CuAu-ordered Ga0.5Al0.5As (P-4m2, No. 115) by GGA-PBE => lattice constant a 4.063 angstrom, unit cell dimension c 5.734 angstrom, ρ 4.325 g/cm3, average nearest-neighbor distance 2.484 angstrom
cubic perovskite potassium magnesium trifluoride by r2SCAN+D4 => cell volume per atom 12.5 Å³/atom; vs lab value: volume = 12.70 Å³/atom (diffraction)
IrSTe (Cm, No. 8) by GGA-PBEsol => DOS within ~0.2 eV of E_F 0.252 states/eV per atom
BaSb2 (C2/m) by GGA-PBEsol => cell volume per atom 35.3 Å³/atom; vs lab value: BaSb2 (P21/m): volume = 34.73 Å³/atom (293 K, diffraction)
C5Ge (P3m1, No. 156), -1.2% (0001) biaxial strain by LDA => electron band mass 0.43 m_0
Ag2Ir3Pt (P4mm, No. 99) by PET-OMat-S (machine-learned potential) => softest optical mode frequency at q = 0 (negative if unstable) 60.08 cm^-1
BeCd4Zn3Te8 (Pm) by PBE+D3(BJ) => electron band mass 0.11 m_0
HfO6Sr2Ti (Pmm2, No. 25) by GGA-PBEsol (remark: without LO-TO splitting) => top zone-centre optical mode 781 cm^-1
ordered In0.75Ga0.25Se (P3m1, No. 156), -1.2% [1-100] uniaxial strain by PBE+D3(BJ) => mean lateral strain ε_lat 0.297 %
AsCdClPb (P3m1, No. 156) by rev-vdW-DF2 => ΔH_f -0.22 eV per atom
B2NP (P3m1, No. 156) by r²SCAN => cell volume per atom 8.8 Å³/atom
trigonal Se (P3221), -2.4% biaxial strain in the (10-10) plane by PBE+D3 => cell volume per atom 25.3 Å³/atom; vs lab value: unstrained Se (P3121): volume = 26.10 Å³/atom (diffraction)
BiScAl2O6 (I-42m) by GLLB-SC => calculated bandgap energy 4.91 eV
Ni (Fm-3m) by GGA-PBE => K_0 195 GPa; vs lab value: bulk modulus = 177 GPa (298 K)
ordered Sn0.1Si0.4Ge0.5 (Cm, No. 8) by LDA => harmonic mean of the directional hole effective masses 0.120 m_0
LiCuB2C2 (P-3m1) by GGA-PBEsol => ΔH_f -0.04 eV per atom
CGe3Si4 (Pm, No. 6), +1.2% [001] uniaxial strain by GFN1-xTB (tight binding) => cell volume per atom 20.3 Å³/atom
Ba2O8Si2Ti (P4bm, No. 100), +1.5% (001) biaxial strain by GGA-PBE (remark: doubtful) => harmonic mean of the directional hole effective masses 2.680 m_0
LiNO3 (R-3c), +1% uniaxial strain along [11-20] by GGA-PBEsol => E_strain 0.118 meV/atom, axial stress under uniaxial loading (tensile positive) 0.881 GPa
aluminium telluride (P-3m1, No. 164), +1.2% [11-20] uniaxial strain by LDA => DOS within ~0.2 eV of E_F 0.341 states/eV per atom
Cr2Cs2In2O7 (P-31m, No. 162) by PBE+U => lattice constant a 5.556 angstrom, unit cell dimension c 7.402 angstrom
W3MoS8 (P-6m2), +1.5% shear strain between [1-100] and [0001] by HSE06@PBE => calculated bandgap energy 1.30 eV; vs lab value: Mo0.25W0.75S2 (alloy, P63/mmc): band gap = 2.27 eV (1 layer, 300 K, scanning tunnelling spectroscopy)
ordered AlP0.25As0.75 (Amm2, No. 38), +1.5% (001) biaxial strain by GGA-PBE => calculated bandgap energy 1.31 eV
ordered Sc0.5Ga0.5N (I41/amd, No. 141) by GGA-PBE => cell volume per atom 10.8 Å³/atom
lead scandium niobate (Pmm2, No. 25) by SevenNet-l3i5 (machine-learned potential) => ΔH_f -2.25 eV per atom
dicopper oxide (Pn-3m, No. 224), +1.6% (001) biaxial strain by GW (G0W0@PBE) => calculated direct band gap 1.013 eV; vs lab value: unstrained Cu2O (cuprite, Pn-3m): band gap = 2.0 eV
Ba2BiO6Ta (Pmm2, No. 25) by MACE-MPA-0 (machine-learned potential) (remark: doubtful: it includes the strain energy of another functional's geometry) => ΔH_f -2.60 eV per atom
ordered Na0.5Li0.5Cl (P4/mmm, No. 123), -3% (001) biaxial strain by PET-MAD-S 1.6 (machine-learned potential) => cell volume per atom 18.8 Å³/atom
MoN2Nb (Pnnm, No. 58) by GGA-PBE => DOS within ~0.4 eV of E_F 0.435 states/eV per atom, configurational energy relative to the ordered P-3m1 structure containing 25% unlike pairs -17.80 meV/atom
GeSSeZn (P-6m2, No. 187), same cell size and shape as SnZnSSe by HSEsol (remark: doubtful: the step to a band edge, which was taken from another method's bands, may not hold here) => calculated bandgap energy 0.60 eV
cobalt(III) fluoride (R-3c, No. 167) by r²SCAN => total magnetic moment per atom 1.00 Bohr magnetons per atom
dicobalt boride (I4/mcm, No. 140), +1% (001) biaxial strain by LDA (remark: doubtful) => total magnetic moment per atom 0.46 Bohr magnetons per atom; vs lab value: unstrained Co2B (I4/mcm): saturation moment per atom = 0.507 μB (printed per 3d atom)